Calculated properties

crystal; space group; case; functional; result; experimental value
Ca3Fe2O5Br2; I4/mmm; transition: Néel; r2SCAN+rVV10 fit to orders; θ_CW (fit to energies of magnetic configurations) -1544 K; -
As2 Cu1 Mn2 Rb1; I4/mmm; transition: Néel; r2SCAN+rVV10 fit to orders; "θ_CW (fit to energies of magnetic configurations) -2052 K; magnon band width W_mag (fit to spin configurations) 140 meV; spin-wave velocity v_sw from exchange constants fitted to different magnetic orders 43.0 km s⁻¹"; -
FeMo2O4; I41/amd; transition: Néel; r2SCAN+U fit to orders; θ_CW (fit to energies of magnetic configurations) -898 K; -
NiCo2O3; P-3m1; transition: Néel; r2SCAN+U fit to orders; "θ_CW (fit to energies of magnetic configurations) -219 K; magnon band width W_mag (fit to spin configurations) 108 meV; spin-wave velocity v_sw from exchange constants fitted to different magnetic orders 23.0 km s⁻¹"; -
Mg3NiO4; Pm-3m; transition: Néel; r2SCAN+rVV10 fit to orders; "θ_CW (fit to energies of magnetic configurations) -916 K; magnon band width W_mag (fit to spin configurations) 195 meV; spin-wave velocity v_sw from exchange constants fitted to different magnetic orders 69.3 km s⁻¹"; -
Cl3 Fe1; R-3c; transition: Néel; r2SCAN+U fit to orders; "θ_CW (fit to energies of magnetic configurations) -577 K; magnon band width W_mag (fit to spin configurations) 50 meV; spin-wave velocity v_sw from exchange constants fitted to different magnetic orders 19.8 km s⁻¹"; Cl3 Fe1 (R-3): Curie-Weiss temperature = -11.5 K
Fe2GaO4; Imma; transition: Néel; r2SCAN+U fit to orders; θ_CW (fit to energies of magnetic configurations) 80 K; -
Mn1 O4 Pt1; I41md; transition: Néel; r2SCAN fit to orders; θ_CW (fit to energies of magnetic configurations) -189 K; -
Mn2O3; Pca21; transition: Néel; r2SCAN+U fit to orders; θ_CW (fit to energies of magnetic configurations) 172 K; Mn2O3 (phase not stated): Curie-Weiss temperature = -188 K
Cl1 Cr1 Se1; P3m1; transition: Curie; r2SCAN+rVV10 fit to orders; "θ_CW (fit to energies of magnetic configurations) 442 K; magnon band width W_mag (fit to spin configurations) 110 meV; spin-wave stiffness D from energy mapping 71 meV Å²"; -
Na2 Ni3 O6; C2/m; transition: Néel; r2SCAN+U fit to orders; "θ_CW (fit to energies of magnetic configurations) -14 K; magnon band width W_mag (fit to spin configurations) 22 meV; spin-wave velocity v_sw from exchange constants fitted to different magnetic orders 4.7 km s⁻¹"; -
Ag1 Co3 Cr1 Se5; R3m; transition: Néel; r2SCAN fit to orders; θ_CW (fit to energies of magnetic configurations) -482 K; -
Fe1 Ga1 Na2 O4; R-3m; transition: Curie; r2SCAN+U fit to orders; θ_CW (fit to energies of magnetic configurations) 84 K; -
Cr1 Fe1 O3; R-3; transition: Curie; r2SCAN+rVV10 fit to orders; "θ_CW (fit to energies of magnetic configurations) -944 K; magnon band width W_mag (fit to spin configurations) 149 meV; spin-wave stiffness D from energy mapping 475 meV Å²"; -
Cl3 Cs1 V1; P63/mmc; transition: Néel; r2SCAN+U+rVV10 fit to orders; "θ_CW (fit to energies of magnetic configurations) -541 K; magnon band width W_mag (fit to spin configurations) 85 meV; spin-wave velocity v_sw from exchange constants fitted to different magnetic orders 38.5 km s⁻¹"; -
MnB2O4; I-4; transition: Néel; r2SCAN+U fit to orders; "θ_CW (fit to energies of magnetic configurations) -65 K; magnon band width W_mag (fit to spin configurations) 6 meV; spin-wave velocity v_sw from exchange constants fitted to different magnetic orders 2.7 km s⁻¹"; -
P1 S3 V1; Cmc21; transition: Néel; r2SCAN fit to orders; "θ_CW (fit to energies of magnetic configurations) -1169 K; magnon band width W_mag (fit to spin configurations) 173 meV; spin-wave velocity v_sw from exchange constants fitted to different magnetic orders 69.3 km s⁻¹"; -
cubic perovskite TlNiF3; Pm-3m; transition: Néel; r2SCAN+U fit to orders; "θ_CW (fit to energies of magnetic configurations) -241 K; magnon band width W_mag (fit to spin configurations) 57 meV; spin-wave velocity v_sw from exchange constants fitted to different magnetic orders 20.6 km s⁻¹"; -
Cr1 La1 O3; R-3c; transition: Néel; r2SCAN+U fit to orders; "θ_CW (fit to energies of magnetic configurations) -292 K; magnon band width W_mag (fit to spin configurations) 46 meV; spin-wave velocity v_sw from exchange constants fitted to different magnetic orders 15.6 km s⁻¹"; Cr1 La1 O3 (Pnma): Curie-Weiss temperature = -600 K
Cs1 Fe1 O2; P212121; transition: Néel; r2SCAN+U fit to orders; "θ_CW (fit to energies of magnetic configurations) -1490 K; magnon band width W_mag (fit to spin configurations) 142 meV; spin-wave velocity v_sw from exchange constants fitted to different magnetic orders 46.8 km s⁻¹"; -
Mn2HF3; P-421m; transition: Néel; r2SCAN+U fit to orders; θ_CW (fit to energies of magnetic configurations) -185 K; -
Cr2F5; C2/c; transition: Néel; r2SCAN+U+rVV10 fit to orders; θ_CW (fit to energies of magnetic configurations) -5 K; Curie-Weiss temperature = -95 K (from the magnetic susceptibility)
Cl4 Fe2 O1; Cmc21; transition: Néel; r2SCAN+U+rVV10 fit to orders; "θ_CW (fit to energies of magnetic configurations) -1160 K; magnon band width W_mag (fit to spin configurations) 104 meV; spin-wave velocity v_sw from exchange constants fitted to different magnetic orders 30.4 km s⁻¹"; -
AlRuO4; I41md; transition: Néel; r2SCAN fit to orders; "θ_CW (fit to energies of magnetic configurations) -796 K; magnon band width W_mag (fit to spin configurations) 68 meV; spin-wave velocity v_sw from exchange constants fitted to different magnetic orders 18.7 km s⁻¹"; -
Br3 Cs1 V1; P63/mmc; -; r2SCAN+rVV10 fit to orders; θ_CW (fit to energies of magnetic configurations) -558 K; -
Mn2 O4 Sr1; Ama2; transition: Néel; r2SCAN+U+rVV10 fit to orders; "θ_CW (fit to energies of magnetic configurations) -44 K; magnon band width W_mag (fit to spin configurations) 22 meV; spin-wave velocity v_sw from exchange constants fitted to different magnetic orders 5.4 km s⁻¹"; -
Cs1 Fe2 K1 O4; I-4; transition: Curie; r2SCAN fit to orders; "θ_CW (fit to energies of magnetic configurations) -2061 K; magnon band width W_mag (fit to spin configurations) 192 meV"; -
Mn3 O8 Sr2; C2/m; transition: Curie; r2SCAN+U fit to orders; θ_CW (fit to energies of magnetic configurations) 13 K; -
Mn4 P3 Tl1; P4/mmm; transition: Néel; r2SCAN fit to orders; "θ_CW (fit to energies of magnetic configurations) -1656 K; magnon band width W_mag (fit to spin configurations) 181 meV; spin-wave velocity v_sw from exchange constants fitted to different magnetic orders 34.3 km s⁻¹"; -
FeF3; P6322; transition: Néel; r2SCAN+U fit to orders; "θ_CW (fit to energies of magnetic configurations) -484 K; magnon band width W_mag (fit to spin configurations) 48 meV; spin-wave velocity v_sw from exchange constants fitted to different magnetic orders 16.2 km s⁻¹"; FeF3 (rhombohedral, R-3c): Curie-Weiss temperature = -610 K (single crystal)
Ba3 Mn1 S5; P63/m; transition: Néel; r2SCAN+rVV10 fit to orders; "θ_CW (fit to energies of magnetic configurations) -305 K; magnon band width W_mag (fit to spin configurations) 29 meV; spin-wave velocity v_sw from exchange constants fitted to different magnetic orders 13.3 km s⁻¹"; -
H5 K1 Mn2; I222; transition: Néel; r2SCAN fit to orders; θ_CW (fit to energies of magnetic configurations) -582 K; -